{"compound": "TiSiC2", "space_group": "P-4m2", "method": "DFT (LDA)", "calculated E_gap [eV]": 0.29}
{"compound": "Bi2CdBa2", "space_group": "Cmc21", "system": "in the Ba2MgBi2 lattice", "method": "hybrid DFT (HSE06)", "calculated E_gap [eV]": 0.45}
{"compound": "2H-TaS2", "system": "(0001)-plane biaxial strain: +1%, cell clamped out of plane", "method": "HSE06+D3(BJ)", "calculated E_gap [eV]": 0.00}
{"compound": "ZnAg2Ba2O2Se2", "space_group": "I4/mmm", "method": "DFT (LDA)", "calculated E_gap [eV]": 0.44}
{"compound": "Nb2Pb4O9", "space_group": "P63/m", "method": "LC-ωPBE", "calculated E_gap [eV]": 8.66}
{"compound": "Ba2OsN2", "space_group": "I4/mmm", "method": "hybrid DFT (HSE06)", "calculated E_gap [eV]": 1.03}
{"compound": "ZnBeTe2", "space_group": "P-4m2", "system": "(001)-plane biaxial strain: +1.5%, cell clamped out of plane", "method": "HSE06@PBE", "calculated E_gap [eV]": 2.49}
{"compound": "OsRbCsCl4Br2", "space_group": "I-4m2", "method": "HSEsol", "remark": "doubtful: the run may have ended in a false, metastable or unconverged electronic or spin state", "calculated E_gap [eV]": 0.00}
{"compound": "PtMg7", "space_group": "Fm-3m", "method": "hybrid DFT (HSE06)", "calculated E_gap [eV]": 0.00}
{"compound": "Pt2NiPbO6", "space_group": "Cmmm", "method": "LAK", "calculated E_gap [eV]": 0.00}
{"compound": "SbF3", "space_group": "P63/mmc", "experiment": "SbF3 (Ama2): optical gap 4.3 eV (UV-vis-NIR absorption edge)", "method": "HSE03", "calculated E_gap [eV]": 5.18}
{"compound": "ordered SnS0.5Te1.5", "space_group": "P-3m1", "method": "hybrid DFT (HSE06)", "calculated E_gap [eV]": 0.00}
{"compound": "Ti2P2O9", "space_group": "P21/c", "system": "+1.6% uniaxial deformation along [010], cell otherwise fixed", "method": "DD-RSH-CAM", "calculated E_gap [eV]": 7.34}
{"compound": "SiBi4Se7", "space_group": "P-3m1", "system": "-4.5% biaxial strain in the (0001) plane, other dimensions held", "method": "vdW-DF-C09", "calculated E_gap [eV]": 0.21}
{"compound": "Bi2CaS4", "space_group": "I422", "method": "PBEsol+D3(BJ)", "calculated E_gap [eV]": 0.35}
{"compound": "BiF3", "space_group": "Cmcm", "method": "r2SCAN+D3(BJ)", "calculated E_gap [eV]": 5.42}
{"compound": "Al8Hf", "space_group": "I4/mmm", "method": "optB88-vdW", "calculated E_gap [eV]": 0.00}
{"compound": "Al4CoRu2", "space_group": "P4/mmm", "method": "hybrid DFT (HSE06)", "calculated E_gap [eV]": 0.00}
{"compound": "BeHg3S4", "space_group": "R3m", "method": "hybrid DFT (HSE06)", "calculated E_gap [eV]": 1.01}
{"compound": "ZnPd4La", "space_group": "F-43m", "method": "SCAN", "calculated E_gap [eV]": 0.00}
{"compound": "In5N4P", "space_group": "R3m", "system": "+2% uniaxial deformation along [11-20], cell otherwise fixed", "method": "DFT (r2SCAN)", "calculated E_gap [eV]": 0.00}
{"compound": "Ga3Au4La", "space_group": "P4/mmm", "method": "WC", "calculated E_gap [eV]": 0.00}
{"compound": "C4H8I4Sn", "space_group": "P-421c", "method": "HSE06+D3", "calculated E_gap [eV]": 4.23}
{"compound": "AuCoS2", "space_group": "R-3m", "method": "sX-LDA", "calculated E_gap [eV]": 1.40}